Within PET-OMat-S (machine-learned potential), Co<sub>3</sub>Ru<sub>3</sub>Mo<sub>2</sub> (Amm2, orthorhombic) (remark: without LO-TO splitting) is found to have a highest Γ-point phonon frequency of 267 cm⁻¹.

Ga<sub>2</sub>NiBa (Cmcm, orthorhombic) (sheared by +1.12% between the [001] and [010] axes) was studied in r2SCAN, where its nearest-neighbor distance averaged over all atoms equals 2.640 Å, its shortest Ni–X distance (X in the first shell) equals 2.452 Å and its longest Ni bond length in the first coordination shell equals 2.487 Å.

In4Al3P5As2 (R3m) (at 2 GPa) was studied in r2SCAN, where its atomic volume equals 23.5 Å³ per atom.

Within r2SCAN, Tl<sub>2</sub>ZnTa (P4/mmm, tetragonal) is found to have an atomic volume of 20.1 Å³ per atom.

Within SCAN, monoclinic TaBiBa<sub>2</sub>O<sub>6</sub> is found to have an E<sub>form</sub> of -2.80 eV atom⁻¹.

CoPt<sub>3</sub>Ge<sub>4</sub> (Pm, monoclinic) was studied in r2SCAN, where its theoretical electronic band gap equals 0.00 eV.

Within GAM, Mg4Se3S (P-43m) is found to have an atomic volume of 26.3 Å³ per atom.

Within MACE-MPA-0 (machine-learned potential), Hg<sub>3</sub>Mn<sub>3</sub>S<sub>4</sub>Te<sub>2</sub> (P3m1, trigonal) is found to have a lowest optical phonon frequency at Γ (imaginary shown as negative) of 17.06 cm⁻¹.

Within PBEsol, NbCuO<sub>3</sub> (P2<sub>1</sub>/c, monoclinic) (-1% biaxial strain parallel to (001)) is found to have an atomic volume of 10.8 Å³ per atom. When unstrained NbCuO3 (C2/m) is measured, the volume is 13.54 Å³/atom (diffraction).

Within r²SCAN+rVV10, Mo<sub>4</sub>W<sub>2</sub>Nb (C2/m, monoclinic) (at a pressure of 8 GPa) is found to have a theoretical electronic band gap of 0.00 eV.

Within r2SCAN, MoPd3Si5 (P3m1) is found to have an average DOS within approximately ±0.2 eV of the Fermi level of 0.431 states/eV per atom.

Ir<sub>3</sub>Nb (Pm-3m, cubic) was studied in r2SCAN, where its bulk modulus equals 338 GPa.

Pb<sub>2</sub>BaO<sub>3</sub> (C2/c, monoclinic) (at a pressure of 2 GPa) was studied in GW (G₀W₀@HSE06), where its photon energy at which the absorption coefficient reaches 10 μm⁻¹ equals 3.436 eV, its reflectivity R(λ = 589 nm) equals 16.54 %, its n(589 nm) equals 2.371, its Im(ñ) at 589 nm equals 0.000, its n(193 nm) equals 2.066 and its Im(ñ) at 193 nm equals 1.475.

Within HSE06, Nb<sub>2</sub>LiKS<sub>6</sub> (R3, rhombohedral) is found to have a theoretical electronic band gap of 2.02 eV.

Within PBEsol+D3, potassium cyanamide (I4/mmm, tetragonal) is found to have an atomic volume of 23.1 Å³ per atom.

rhenium tetrachloride (Cmmm, orthorhombic) was studied in r²SCAN+rVV10 (remark: doubtful: it relaxed to a cell whose proportions differ from the given one's by over 8%), where its magnetic moment equals 0.00 μ_B/atom.